Computed values

Nb<sub>3</sub>Pd<sub>4</sub> in I4/mmm
functional: DFT-PBEsol
cell volume per atom: 16 Å^3/atom

GeSn in P6<sub>3</sub>mc
functional: DFT-PBEsol
cell volume per atom: 29 Å^3/atom

CaMoS<sub>4</sub> in I4<sub>1</sub>/a
functional: DFT-r2SCAN
cell volume per atom: 24 Å^3/atom

La<sub>2</sub>O<sub>6</sub>PbZn in R-3
functional: MACE-MPA-0 (machine-learned potential)
cell volume per atom: 14 Å^3/atom

HfS<sub>2</sub>Se<sub>4</sub>Zr<sub>2</sub> in P3m1
functional: r2SCAN+D3(BJ)
cell volume per atom: 24 Å^3/atom

As<sub>2</sub>Co<sub>2</sub>Ti in P-3m1
functional: DFT-r2SCAN
cell volume per atom: 15 Å^3/atom

Ga<sub>2</sub>LaMgNi<sub>2</sub> in P-3m1
functional: vdW-DF3-opt2
cell volume per atom: 18 Å^3/atom

Bi<sub>4</sub>MgO<sub>8</sub> in P-1
functional: DFT-r2SCAN
cell volume per atom: 15 Å^3/atom

sphalerite zinc telluride
functional: PBEsol+D3
cell volume per atom: 27 Å^3/atom
experiment: volume = 28.22 Å³/atom (diffraction)

CrCsTe<sub>2</sub> in R3m, under an applied pressure of 1.5 GPa
functional: DFT (LDA)
cell volume per atom: 29 Å^3/atom

C9H8INO2S in P-1, at 6 GPa
functional: HSE06+D3(BJ)
remark: doubtful: the cell isn't fully relaxed
cell volume per atom: 9 Å^3/atom
experiment: C9H8INO2S (P-1) at ambient pressure: volume = 12.69 Å³/atom (298 K, diffraction)

Al2SSe2 in I41md, at 4 GPa
functional: DFT-r2SCAN
cell volume per atom: 24 Å^3/atom

SrMn2N3 in Cmcm, -1.5% biaxial strain in the (010) plane
functional: DFT-PBEsol
cell volume per atom: 13 Å^3/atom

AlGa<sub>4</sub>InP<sub>6</sub> in Pmm2, +2% strain applied along the [001] axis
functional: DFT-r2SCAN
cell volume per atom: 21 Å^3/atom

In3SiSn4 in Cmmm
functional: DFT-PBEsol
cell volume per atom: 25 Å^3/atom

Bi2SO5 in Cm, at 5 GPa
functional: DFT-r2SCAN
cell volume per atom: 13 Å^3/atom

rhenium(VI) fluoride in R-3, under an applied pressure of 2 GPa
functional: rVV10
cell volume per atom: 13 Å^3/atom

BiLiO<sub>6</sub>Sc<sub>2</sub> in R3, under biaxial strain of -2.25% in the (0001) plane
functional: PET-OMAD-S (machine-learned potential)
cell volume per atom: 12 Å^3/atom

Li2ZnGeS4 in Pmn21
functional: DFT-r2SCAN
cell volume per atom: 20 Å^3/atom
experiment: Li2ZnGeS4 (Pc): volume = 19.84 Å³/atom (296 K, diffraction)

L12 Fe<sub>3</sub>Ge, under biaxial strain of +1% in the (001) plane
functional: TM
cell volume per atom: 12 Å^3/atom
experiment: unstrained Fe3Ge (P63/mmc): volume = 12.21 Å³/atom (diffraction)

N<sub>5</sub>Nb<sub>2</sub>V<sub>3</sub> in P-6m2
functional: DFT-r2SCAN
cell volume per atom: 10 Å^3/atom

Co<sub>3</sub>Fe in P6<sub>3</sub>/mmc
functional: AM05
cell volume per atom: 11 Å^3/atom

B19 IrW, +1.2% strain applied along the [001] axis
functional: DFT-HSE06
cell volume per atom: 15 Å^3/atom
experiment: unstrained IrW (Pmma): volume = 14.78 Å³/atom (diffraction)

C<sub>16</sub>H<sub>22</sub>Br<sub>6</sub>F<sub>2</sub>N<sub>2</sub>Pb in P-1
functional: HSE06+D3
cell volume per atom: 13 Å^3/atom